Computed values

We ran PBEsol on FePt4Zn (space group P4/mmm) (-1.5% biaxial strain in the (001) plane) and found that its near-Fermi-level density of states (DOS, window half-width ≈ 0.2 eV) is 0.605 states/eV per atom, its spin polarisation of the electronic states near the Fermi level is -13.59 %, its largest on-site spin moment is 2.901 μB, its orbital moment m_orb of the most strongly magnetic element is 0.063 μB and its ⟨σ∥⟩ (tension positive) is -5.151 GPa. We ran PBEsol on La4LiPd3 (space group Pmm2, #25) and found that its near-Fermi-level density of states (DOS, window half-width ≈ 0.2 eV) is 0.948 states/eV per atom. When V (space group Im-3m) is calculated with HISS, the near-Fermi-level density of states (DOS, window half-width ≈ 0.2 eV) is 1.259 states/eV per atom and the average band velocity magnitude at EF is 5.384 10⁵ m/s. In the lab, CoNi (alloy, Fm-3m) shows an ordered moment of 1.8 μB (for Co, neutron diffuse scattering). We ran LDA (VWN) on CoNi (space group Pm-3m, #221) and found that its near-Fermi-level density of states (DOS, window half-width ≈ 0.2 eV) is 1.813 states/eV per atom, its average band velocity magnitude at EF is 2.006 10⁵ m/s, its spin polarisation of the electronic states near the Fermi level is -82.69 % and its largest on-site spin moment is 1.638 μB. We ran SOGGA11 on C5Si2Ti2V (space group P3m1, #156) (lattice fixed to that of NbTi2Si2C5) and found that its near-Fermi-level density of states (DOS, window half-width ≈ 0.2 eV) is 0.541 states/eV per atom, its spin polarisation of the electronic states near the Fermi level is 14.27 % and its largest on-site spin moment is 0.232 μB. We ran HSE06 on MoNi8V (space group P4/m, #83) (under uniaxial strain of +1.6% in the [100] direction) and found that its near-Fermi-level density of states (DOS, window half-width ≈ 0.2 eV) is 0.555 states/eV per atom, its strain-induced change in total energy is 1.295 meV per atom and its uniaxial stress (tension positive) is 2.753 GPa. When MgCdCo2Ni2In2 (space group P-4m2) (at 8 GPa) is calculated with HSE06, the near-Fermi-level density of states (DOS, window half-width ≈ 0.2 eV) is 0.292 states/eV per atom, the spin polarisation of the electronic states near the Fermi level is -15.22 % and the largest on-site spin moment is 1.775 μB. When β-Pt2Si (+2.25% [0001]/[1-100] shear strain) is calculated with SCAN+rVV10, the near-Fermi-level density of states (DOS, window half-width ≈ 0.2 eV) is 0.199 states/eV per atom.